We ran optPBE-vdW on Fr₄RbBr₅ in #71 and found that its average electron effective mass is 0.35 m0.
We ran DFT-HSE06 on the (10-10) surface of ScZnIn in P-62m (6.6 Å film) and found that its DOS near EF (about ±0.2 eV) is 0.620 states/eV per atom.
We ran DFT-PBEsol on a (010)-oriented surface of uranium monosilicide (USi) in #62 (film 7.0 angstroms in thickness) (remark: doubtful: the result may have an error that comes from the set-up or the analysis) and found that its maximum local spin moment is 0.890 μ_B.
When La on the Hf site (La(Hf)) (12-fold site) in Hf₅Te₄ in #87 (substituted fraction x = 1/15) is calculated with vdW-DF-cx, the DOS near EF (about ±0.4 eV) is 0.630 states/eV per atom.
We ran DFT-r2SCAN on a neutral Si vacancy (5-fold site) in Ca2MgPt4Si3 in P-4m2 (30-atom cell, from the pure elements) and found that its defect formation enthalpy ΔHf is 2.1 eV.
We ran r²SCAN+D3(BJ) on KAs (001) in #19 (film 5.8 angstroms in thickness) and found that its VBM depth below vacuum is 2.0 eV.
When HfAu5 in Cmmm is calculated with DFT-PBEsol, the DOS near EF (about ±0.2 eV) is 0.456 states/eV per atom.
We ran DFT-PBEsol on Na on the Nb site (Na(Nb)) (5-fold site) in Ba₂Nb₅O₉ in #123 (substituted fraction x = 1/10) and found that its DOS near EF (about ±0.4 eV) is 0.168 states/eV per atom.
When a neutral Zn-on-Cu antisite (site 3 of 3) in Pt2Cu5Zn in Pbam (32-atom cell) is calculated with DFT-HSE06, the DOS near EF (about ±0.4 eV) is 0.164 states/eV per atom.
When CaPd₂Sb in #62 is calculated with DFT-r2SCAN, the DOS near EF (about ±0.4 eV) is 0.303 states/eV per atom.
We ran rev-vdW-DF2 on Nb on the Zr site (Nb(Zr)) in ZrInSeS in #160 (substituted fraction x = 1/7) (remark: doubtful: it includes the strain energy of another functional's geometry) and found that its substitution energy E_sub is 1.7 eV.
When a neutral Nb vacancy (site 2 of 3) in Ta3Nb5 in P4/mmm (32-atom cell) is calculated with r²SCAN+SOC, the DOS near EF (about ±0.4 eV) is 1.309 states/eV per atom.
When Ag₂HgSiSe₃Te (010) in #8 (film 16.7 angstroms in thickness) is calculated with DFT (LDA) (remark: doubtful: it includes the strain energy of another functional's geometry), the γ_surf is 0.4 J/m2.
When Y₂SbTe (110) in #123 (film 9.2 angstroms in thickness) is calculated with DFT (LDA) (remark: doubtful: it includes the strain energy of another functional's geometry), the γ_surf is 0.7 J/m2.
We ran PET-OMat-S (machine-learned potential) on Ta₁₀CuPd in #2 and found that its formation enthalpy is 0.0 eV per atom.
When Al₄GaSb₃Se₃ in #25 is calculated with MS0, the calculated Eg is 1.0 eV.
When Bi on the Sb site (Bi(Sb)) in TiMn₂Sb in #225 (substituted fraction x = 1/8) is calculated with DFT-PBEsol, the DOS near EF (about ±0.4 eV) is 0.822 states/eV per atom, the DOS spin polarization near EF is -49.15 %, the cell spin magnetic moment is 7.446 μ_B and the maximum local spin moment is 0.627 μ_B.
When neutral H in an interstitial position (Hᵢ) in Fe₁₃Ga₉ in #12 (supercell of 44 atoms) is calculated with DFT-r2SCAN, the greatest distance moved by any host atom is 0.340 Å.
We ran EAM (force field) on TiNi2Al in Fm-3m and found that its V/N is 14 Å³ per atom.
When Nb₂CN in #187 is calculated with r²SCAN+SOC, the DOS near EF (about ±0.4 eV) is 0.380 states/eV per atom.
We ran DFT-PBEsol on TiO2-II in Pbcn and found that its calculated widest gap in the density of states around EF is 2.661 eV and its calculated energy of the lowest unoccupied state relative to the highest occupied state is 2.661 eV. In the lab, TiO2 (Pbcn) shows an optical gap of 3.18 eV (nanostructure, roughly, taken as an indirect gap, at an unstated temperature, by EELS and diffuse reflectance, on a nanocrystalline powder).
We ran DFT-r2SCAN on Sn₅Ge₂Si₅ in #6 and found that its DOS near EF (about ±0.4 eV) is 0.088 states/eV per atom.
When Ag on the Mg site (Ag(Mg)) in BaSr₂Mg in #12 (substituted fraction x = 1/8) is calculated with DFT-r2SCAN, the DOS near EF (about ±0.4 eV) is 1.060 states/eV per atom.
When AuAlS₂ in #13 is calculated with DFT-HSE06, the separation of the closest pair of atoms is 2.336 Å.